First-principles data

formula & symmetry & case & method & result & measured \\
\hline
molybdenum(IV) selenide & - & 2D form & LDA & lowest optical phonon at the zone centre (negative if imaginary) 171.0 cm⁻¹ & - \\
alpha′-Ag3In & Pm-3m & - & LDA & volume 17.2 Å³ per atom & volume 17.79 Å³/atom (diffraction) \\